First-principles data

Compound & Symmetry & System & experiment & Theory & Remark & Result \\
\hline
Br3RbTi & P6_3/mmc, No. 194 & ε_biax = -2.4% in the (11-20) plane & - & DFT (r2SCAN) & doubtful & spin polarization P close to the Fermi level 78.04 % \\
GaNNb3 & Cmcm, No. 63 & ε_biax = +0.8% in the (001) plane & - & DFT (r2SCAN) & - & length of lattice vector a 3.327 Å; lattice constant b 10.65 Å; c-axis lattice parameter 8.280 Å; ρ 8.210 g cm⁻³; mean distance to the closest neighbouring atom 2.274 Å; shortest Nb–X distance (X in the first shell) 2.132 Å \\
MnS2 & P-3m1 & +1.2% biaxial strain in the (0001) plane & - & DFT (LDA) & - & orbital magnetic moment μL of the most magnetic species 0.001 μB; strain energy 1.125 meV/atom; mean in-plane normal stress in the tension-positive convention 1.572 GPa \\
TiW4Si3C8 & P3m1 & - & - & MS-B86bl & - & formation energy per atom 0.35 eV per atom \\
In2LiSc & P4/mmm, No. 123 & - & - & MACE-MPA-0 (machine-learned potential) & doubtful: it relaxed to a cell whose proportions differ from the given one's by over 8% & volume per atom 21.7 Å³ per atom \\
Pb4Se3SnTe2 & R-3m, No. 166 & - & - & r²SCAN+rVV10 & - & computed bandgap energy 0.51 eV \\
CuF6RbSc & P312, No. 149 & - & - & DFT-PBEsol & - & net spin moment 0.11 μ_B/atom \\
AsGa2In2Sb3 & Pm, No. 6 & - & - & DFT-PBEsol & - & computed bandgap energy 0.00 eV \\
AlAs3BGa & Cm, No. 8 & at the lattice parameters of GaAlBP3 & - & DFT (r2SCAN) & - & Debye temperature derived from elastic moduli 450.0 K \\
MgSc3Se & Cmmm, No. 65 & - & - & WC & doubtful: it includes the strain energy of another functional's geometry & formation energy per atom -0.48 eV per atom \\
RhAgP2O8 & C2/m & +3% biaxial strain in the (001) plane, other dimensions held & - & MS-PBEl & - & N(E) within ~0.4 eV of EF 0.446 states/eV per atom; spin polarization P close to the Fermi level -18.05 %; maximum local spin moment 0.431 μB \\
Ce4N4PdPt & Cmmm, No. 65 & - & - & PET-OMat-S (machine-learned potential) & - & VRH shear modulus G 66.17 GPa; Hill-averaged Young's modulus 170.4 GPa; Poisson's ratio νH in the Hill approximation 0.288; speed of sound (longitudinal, polycrystalline) 4.866 km/s; transverse wave speed cT in a polycrystalline solid 2.656 km/s; Debye temperature derived from elastic moduli 348.2 K \\
H6NaO6P & P2_12_12_1, No. 19 & under 7.5 GPa & - & DD-r²SCANH & - & computed minimum vertical band gap 10.73 eV \\
P8SiSn3Zn4 & C2, No. 5 & ε_biax = +2.4% in the (001) plane & - & DFT (r2SCAN) & doubtful & conduction-band effective mass 0.25 m_0 \\
ordered Sc0.25Al0.75N & R3m, No. 160 & at the lattice parameters of GaAl3N4 & - & DFT (r2SCAN) & - & mean distance to the closest neighbouring atom 1.867 Å; mean bond length between the Sc site and its 4 nearest neighbours 2.006 Å \\
PdS2 & Pnnm & - & - & DFT-PBEsol & - & N(E) within ~0.2 eV of EF 0.548 states/eV per atom \\
AlCo3RuTi3 & C222_1, No. 20 & - & - & BEEF-vdW & - & computed bandgap energy 0.00 eV \\
C4H4FN3O & P21/c & at 6 GPa & C4H4FN3O (P21/c) at ambient pressure: volume = 9.46 Å³/atom (150 K, diffraction) & rVV10 & doubtful: the cell isn't fully relaxed & volume per atom 7.7 Å³ per atom \\
CsKPdSe2 & Imm2, No. 44 & - & - & hybrid DFT (HSE06) & - & computed minimum vertical band gap 2.466 eV; hole effective mass (harmonic mean over directions) 0.779 m_0 \\
NbWSe4 & Pm & - & - & HSE06+D3(BJ) & - & computed bandgap energy 0.00 eV \\
AuFePd4 & Pmmm, No. 47 & 90° spiral spin structure & - & DFT-PBEsol & - & maximum local spin moment 3.156 μB; ΔE vs. the FM-start solution 70.19 meV per Fe atom \\
Mg3BN3 (magnesium boronitride) & P4/mmm, No. 123 & +1.5% uniaxial strain parallel to [001] & - & GW (G₀W₀@HSE06) & - & computed minimum vertical band gap 2.435 eV \\
Ga3Nb4 & P6/mmm, No. 191 & +1% uniaxial strain parallel to [1-100] & - & DFT (r2SCAN) & - & length of lattice vector a 5.171 Å; c-axis lattice parameter 5.012 Å; ρ 8.370 g cm⁻³; mean distance to the closest neighbouring atom 2.612 Å; shortest Ga–X distance (X in the first shell) 2.557 Å; maximum distance from Ga to its first-shell neighbors 2.921 Å \\
CdCoSe2 & P-4m2, No. 115 & - & - & optB88-vdW & not the ground state & volume per atom 24.2 Å³ per atom \\
MoNb2ReSe8 & P3m1, No. 156 & ε_biax = -1% in the (0001) plane & - & SCAN+rVV10 & - & volume per atom 21.0 Å³ per atom \\
GeIn2P4Sn & Fmm2, No. 42 & - & - & PET-OMAD-S (machine-learned potential) & without LO-TO splitting & highest Γ-point phonon frequency 358 cm^-1 \\
AsBGaP & R3m, No. 160 & ε_biax = +2.4% in the (0001) plane & - & BEEF-vdW & - & computed minimum vertical band gap 0.789 eV \\
C15 Cr2Nb & Fd-3m, No. 227 & - & - & DFT (r2SCAN) & - & N(E) within ~0.2 eV of EF 1.015 states/eV per atom \\
Ge7STe6 & R-3m, No. 166 & - & - & DFT (r2SCAN) & doubtful: the gap is so narrow that the bands may be crossed or inverted & computed minimum vertical band gap 0.111 eV \\
Ag2BaMgNb2O8 & P-3, No. 147 & - & - & DFT-PBEsol & - & VRH shear modulus G 30.05 GPa; Hill-averaged Young's modulus 81.17 GPa; elastic stiffness c11 147.1 GPa; elastic stiffness c12 93.06 GPa; elastic stiffness c13 53.63 GPa \\
Mo3Rh & Pm-3n, No. 223 & ε_biax = +1.5% in the (110) plane & - & MACE-MPA-0 (machine-learned potential) & - & volume per atom 15.6 Å³ per atom \\
AsGa4PSb2 & Amm2, No. 38 & under 1.5 GPa & - & SevenNet-0 (machine-learned potential) & - & volume per atom 25.1 Å³ per atom \\